Simulation summary

At the PBEsol level, Bi2Mg2Eu (space group P-3m1) ((0001) biaxial strain, ε = +2.4%) shows a magnetic moment per atom of 1.40 μ_B/atom. Experiment gives unstrained Bi2Mg2Eu (trigonal CaAl2Si2-type, P-3m1) a saturation moment per atom of 1.36 μB (single crystal, 2 K, SQUID magnetometry).

According to PW91, Ni2PtMn (space group Pmm2) has a magnetic moment per atom of 1.19 μ_B/atom.

According to PBEsol, L12 Ni3Cu (at 2 GPa) has a ⟨v_F⟩ of 2.689 10⁵ m/s and a maximum local spin moment of 0.484 Bohr magnetons.

According to PBE+D3(BJ), SiSbCl (space group Ima2) (at 1 GPa) has a calculated density of 4.234 g/cm3, a nearest-neighbor distance averaged over all atoms of 2.557 Å and an average of the 2 shortest interatomic distances from the Sb site of 2.643 Å.

According to PET-OMat-S (machine-learned potential), Al2Mg3Pd3 (space group Pmm2) (remark: without LO-TO splitting) has a maximum zone-center phonon frequency (no LO-TO splitting) of 344 cm⁻¹.

According to PBEsol+D3(BJ), zinc-blende GaN (remark: doubtful: it includes the strain energy of another functional's geometry) has a formation energy per atom of -0.59 eV per atom. As measured, GaN (P63mc) has a formation enthalpy of -160 kJ/mol (298 K, thermochemical tables).

According to PBEsol, FeAlBi2O6 (space group R3) (uniaxial [0001] strain of -3%) (remark: not the ground state) has an average volume per atom of 11.5 Å3/atom.

At the PBEsol level, ordered Ta0.25Nb0.75O2 (space group Cmmm) (uniaxial [001] strain of +1%) shows an average volume per atom of 11.7 Å3/atom.